DFT results

TiRu<sub>2</sub>GeO<sub>8</sub> in Immm | DFT-r2SCAN (remark: doubtful: it includes the strain energy of another functional's geometry) | energy of mixing from TiRu3O8 and TiGe3O8 in the Immm structure 35.90 meV/atom
α-Sn, neutral point defect Sn<sub>i</sub>, pure-element reservoirs, 32-atom supercell | DFT-PBEsol | formation energy 1.70 eV
α-ThSi<sub>2</sub>, (110) facet, 5.8-Å-thick slab | DFT-r2SCAN | work function 3.66 eV
half-Heusler LiGaSi | vdW-DF-C09 | volume 16.8 Å³ per atom; vs measured: volume = 18.83 Å³/atom (diffraction)
HfZrCN in R3m, (11-20) facet, 9.8-Å-thick slab | MACE-MPA-0 (machine-learned potential) | surface energy 2.84 J/m²
Zr3Ti3V2C4N4 in P2/m | MACE-MPA-0 (machine-learned potential) | volume 10.8 Å³ per atom
VWCN in R3m, (11-20) surface, 6.0 Å film | r2SCAN+rVV10 (remark: doubtful: it includes the strain energy of another functional's geometry) | surface energy 2.61 J/m²
zinc-blende GaSb in F-43m, (110) facet, 8.8-Å-thick slab | PBE+rVV10L | electron affinity 4.07 eV; vs measured: electron affinity = 4.06 eV (single crystal, (110) face, photoelectric threshold minus gap)
SrCu<sub>2</sub>Ga in R-3m, (11-20) facet, 8.5-Å-thick slab | PET-OMat-S (machine-learned potential) | surface energy 0.87 J/m²
Cs<sub>2</sub>SnI<sub>6</sub> in Fm-3m, neutral point defect V<sub>Cs</sub>, supercell of 36 atoms | r2SCAN+D3(BJ) | largest spin moment on one atom 0.030 μB
ordered K<sub>0.25</sub>Na<sub>0.75</sub>H in Pm-3m | DFT-PBEsol | density 1.440 g/cm³ | mean distance to the nearest neighbour 2.528 Å | lattice constant a 5.057 Å | mean distance from Na to its 6 nearest neighbours 2.528 Å | mean distance from K to its 6 nearest neighbours 2.528 Å
CuPt-ordered GaP<sub>0.5</sub>As<sub>0.5</sub>, (11-20) facet, 11.8-Å-thick slab | DFT-PBE | surface energy 0.63 J/m²
WNi in P4/mmm, (110) surface, 7.5 Å film | DFT-PBEsol | work function 4.49 eV
Co5Os in R32 | PET-OMat-S (machine-learned potential) | transverse speed of sound in a polycrystal 3.113 km/s | elastic Debye temperature 458.5 K
ordered Hf<sub>0.5</sub>Zr<sub>0.5</sub>C in R-3m, (11-20) facet, 6.6-Å-thick slab | DFT-PBEsol | work function 3.23 eV
CSi3 in P-4m2, neutral Si-on-C antisite, 32-atom cell, C-rich | DFT-r2SCAN (remark: doubtful: it includes the strain energy of another functional's geometry) | formation energy -0.60 eV